Simulation summary

InSe, sheet by hybrid DFT (HSE06) => calculated E_g 2.23 eV
WZrTe4, sheet by PET-MAD-S 1.6 (machine-learned potential) => heat of formation -0.48 eV/atom
cubic Ag6AsPO8 [P23], at 12 gigapascals by DFT (PBE) => average volume per atom 13.2 Å³ per atom
beta-Ge3N4 [P63/m] by DFT (PBE) (remark: doubtful: it includes the strain energy of another functional's geometry) => heat of formation -0.03 eV/atom [experiment: Ge3N4 (phase not stated): formation enthalpy -0.0917 eV/atom (298 K)]
trigonal VPtSSe3 [P3m1], +1.6% equibiaxial strain in (0001) by DFT-LDA => calculated E_g 0.00 eV
orthorhombic TiZrO4 [Cmmm], lattice parameters set to HfZrO4 values by hybrid DFT (HSE06) => calculated E_g 3.33 eV [experiment: unstrained TiZrO4 (alloy, Pbcn): band gap 3.65 eV (diffuse reflectance at room temperature)]
monoclinic ZrSi3O8 [P2/m] by SevenNet-0 (machine-learned potential) => heat of formation -2.69 eV/atom
rhombohedral Mg6WTeO12 [R-3] by DFT (PBEsol) => average volume per atom 11.0 Å³ per atom
trigonal Cd3SeTe2 [P3m1], +1% axial strain in the [1-100] direction by DFT (PBEsol) (remark: doubtful: it includes the strain energy of another functional's geometry) => strain energy 1.922 meV/atom
monoclinic WMoSeTe3 [Pm] by PBE+D3(BJ) => minimum first-shell distance around Mo 2.619 angstrom, maximum first-shell bond length around molybdenum 2.951 angstrom
Tl2InGaSe4 [I-42m] by DFT (PBEsol) => min. optical phonon freq. at Γ (imag. as negative) 19.62 cm^-1
Li3N [P6/mmm], -0.5% biaxial strain in the (0001) plane by PET-OMAD-S+D3(BJ) (machine-learned potential) => average volume per atom 10.1 Å³ per atom [experiment: unstrained Li3N (P6/mmm): volume 11.36 Å³/atom (diffraction)]
CdI2-type platinum diselenide by DFT-LDA => min. optical phonon freq. at Γ (imag. as negative) 162.8 cm^-1
zinc-blende ZnS [F-43m], +1.2% equibiaxial strain in (001) by Stillinger-Weber (force field) => strain energy 1.454 meV/atom, average in-plane stress (tensile positive) 0.973 GPa
hexagonal LaCrGe3 [P63/mmc] by revPBE => magnetic moment 0.25 μ_B/atom [experiment: saturation moment per atom 0.25 μB (hexagonal)]
tetragonal NaHgP [P4/nmm] by DFT (PBE) (remark: doubtful) => average DOS within approximately ±0.2 eV of the Fermi level 0.044 states/eV per atom